Computed values

WC predicts that PbSnSSe (Cm) (remark: doubtful: it includes the strain energy of another functional's geometry) has an excess enthalpy over a mechanical mixture of C2/m Pb₂SSe and C2/m Sn₂SSe of 9.077 meV/atom. HSE predicts that AgLiTe (P6̄m2) has a cell volume per atom of 26.1 Å³ per atom. GGA-PBEsol gives NbTlO₄ (Pnc2) a cell volume per atom of 12.8 Å³ per atom. rev-vdW-DF2 gives BiAgSr (P6₃mc) (remark: without LO-TO splitting) a highest phonon wavenumber at q = 0 (without LO–TO splitting) of 138 cm-1. optB86b-vdW gives Zr3Te4 (R-3m) (remark: doubtful: it includes the strain energy of another functional's geometry) a ΔH_f of -0.70 eV per atom. GGA-PBEsol predicts that Be3CdS2Se2 (R3m) has a bulk elastic modulus of 74 GPa. r²SCAN gives RhMo₄ (R3̄m) a cell volume per atom of 15.3 Å³ per atom. PET-OMAD-S (machine-learned potential) predicts that V₃HfP₂ (I4mm) (biaxial ε_∥ = +1.5%, (110) plane) has a softest optical mode frequency at q = 0 (negative if unstable) of 118.1 cm-1. r²SCAN gives InLaS₂ (R3̄m) a cell volume per atom of 34.1 Å³ per atom. PET-OMat-S (machine-learned potential) predicts that Al₂Pt₄ZrY (P6̄m2) has a softest optical mode frequency at q = 0 (negative if unstable) of 62.90 cm-1. MACE-MPA-0 (machine-learned potential) predicts that Cu₃TlO₂ (P3̄m1) has a ΔH_f of -0.54 eV per atom. OFR2 predicts that fluorite-type PtAl2 (Fm-3m) (-1.2% uniaxial strain along [001]) has a cell volume per atom of 17.0 Å³ per atom. Experimentally, unstrained PtAl2 (Fm-3m) has a volume of 17.20 Å³/atom (diffraction).